BaFe2Al9 (P6/mmm): theory against experiment

### Band gap
| source | value | notes |
|---|---|---|
| DFT (PBE) | 0.00 eV | calculated |
| MS2 | 0.00 eV | calculated |
| DFT (PBEsol) | 0.00 eV | calculated |
| BLYP | 0.00 eV | calculated |
| r2SCAN meta-GGA | 0.00 eV | calculated |
| measured | 0 eV | hexagonal BaFe2Al9 type, metallic, no gap |

### Lattice constant a
| source | value | notes |
|---|---|---|
| r2SCAN meta-GGA | 7.933 Å | calculated |
| DFT (PBE) | 8.003 Å | calculated |
| DFT (PBEsol) | 7.941 Å | calculated |
| measured | 8.04 Å | single crystal, X-ray diffraction |
| measured | 8.013 Å | single crystal, 295 K, single-crystal XRD |
| measured | 8.019 Å | 300 K, neutron powder diffraction |